Q: What does PET-OMat-S+D3(BJ) (machine-learned potential) give for sphalerite ZnSe (under biaxial strain of +1% in the (001) plane)?
A: The V/N is 22.8 Å^3/atom.
Experimentally, unstrained ZnSe (F-43m) has a volume of 22.76 Å³/atom (diffraction).

Q: What does AM05 give for Y₂Sc₂InN₅ (space group R3m, #160) (under biaxial strain of -4.5% in the (112̄0) plane)?
A: The V/N is 12.0 Å^3/atom.

Task: estimate the WC result for K₂Hg₂BiSb (space group P6̄m2, #187).
Answer: V/N 35.2 Å^3/atom

Task: estimate the r2SCAN+D3(BJ)-ATM result for rock-salt MgTe (relaxed from P3221).
Answer: V/N 25.9 Å^3/atom
In experiments on MgTe (P63mc), the volume is 32.42 Å³/atom (diffraction).

Q: What does r2SCAN meta-GGA give for Re₂Ag (space group Cmmm, #65)?
A: The V/N is 15.2 Å^3/atom.

Q: What does SevenNet-0 (machine-learned potential) give for ZnSiSb₂ (space group P4/mmm, #123) (remark: doubtful: it relaxed to a cell whose proportions differ from the given one's by over 8%)?
A: The V/N is 21.7 Å^3/atom.

Task: estimate the DFT (PBE) result for ordered Ge₀.₂₅Si₀.₇₅ (space group C2, #5) (under biaxial strain of -3% in the (001) plane).
Answer: V/N 21.5 Å^3/atom

Task: estimate the revPBE result for SiO2 (space group I41/amd).
Answer: V/N 8.9 Å^3/atom
As measured, SiO2 (P3121) has a volume of 12.56 Å³/atom (diffraction).